We ran DFT-HSE06 on Ba9Ge4O in #87 (+1.5% [001] uniaxial strain) and found that its a-axis length is 13.45 Å, its unit-cell parameter c is 5.666 Å, its calculated density is 5.000 g/cm3, its average distance from each atom to its closest neighbor is 3.064 Å, its distance from oxygen to the closest atom in its first coordination shell is 2.708 Å and its d_max from O to its first coordination shell is 2.833 Å.
When AuPbBi in Fddd is calculated with DFT-PBEsol, the E_f is 0.0 eV per atom.
When Ba2HfOS3 in #71 is calculated with DFT-HSE06, the theoretical band-gap energy is 2.6 eV.
When BaPtIrGa2 in I-4m2 is calculated with optB88-vdW, the volume is 21 A^3/atom.
When YTaN2O in #99 is calculated with TASK (remark: doubtful), the directionally averaged hole effective mass (harmonic mean) is 0.634 mₑ.
When chalcopyrite copper aluminium disulphide (+1% (110) biaxial strain) is calculated with DFT-r2SCAN, the a-axis length is 5.300 Å, the unit-cell parameter c is 10.57 Å, the calculated density is 3.461 g/cm3, the average distance from each atom to its closest neighbor is 2.278 Å, the distance from copper to the closest atom in its first coordination shell is 2.314 Å and the d_max from Cu to its first coordination shell is 2.320 Å. As measured, unstrained CuAlS2 (chalcopyrite, I-42d) has a = 5.336, c = 10.444 Å and a density of 3.47 g/cm³.
We ran ωB97X on ScB3N4 in #8 and found that its theoretical direct band gap is 6.392 eV.
When BaFe4O7 in #176 (+0.75% [1-100] uniaxial strain) is calculated with rigid-ion Morse (force field) (remark: not the ground state), the volume is 13 A^3/atom. As measured, unstrained BaFe4O7 (P63/m) has a volume of 13.27 Å³/atom (diffraction).
When Fe4Ni3 in #139 (uniaxial [001] strain of -3.6%, laterally clamped) is calculated with PET-OMat-S (machine-learned potential), the strain energy is 12.04 meV/atom and the σ_uniaxial (tensile > 0) is -9.017 GPa.
When Ga3Se2S in #156 (+1.5% biaxial strain parallel to (0001), zero out-of-plane strain) is calculated with r2SCAN+D3(BJ), the directionally averaged hole effective mass (harmonic mean) is 0.360 mₑ, the strain energy is 4.093 meV/atom and the direction-averaged in-plane stress σip (positive for tension) is 1.768 GPa.
When VZrPt2S8 in P3m1 (at 1 GPa) is calculated with HSE06+D3(BJ), the highest spin moment of any atom is 1.263 μ_B.
We ran rVV10 on C2N2O6Se2 in C2/c (remark: without LO-TO splitting) and found that its highest-frequency Γ mode without LO–TO splitting is 1525 cm⁻¹.
We ran DFT-r2SCAN on HfMnSe4 in C2/m and found that its magnetic moment is 0.5 μ_B/atom.
We ran PET-OMAD-S+D3(BJ) (machine-learned potential) on C4H8N2OS in #14 (at a pressure of 4 GPa) and found that its volume is 7 A^3/atom. In the lab, C4H8N2OS (P21/c) at ambient pressure shows a volume of 10.29 Å³/atom (298 K, diffraction).
When stillwellite-type barium borophosphate is calculated with TASK, the theoretical direct band gap is 8.484 eV.
We ran DFT-HSE06 on ZrNi2Al5 in #139 and found that its theoretical band-gap energy is 0.0 eV.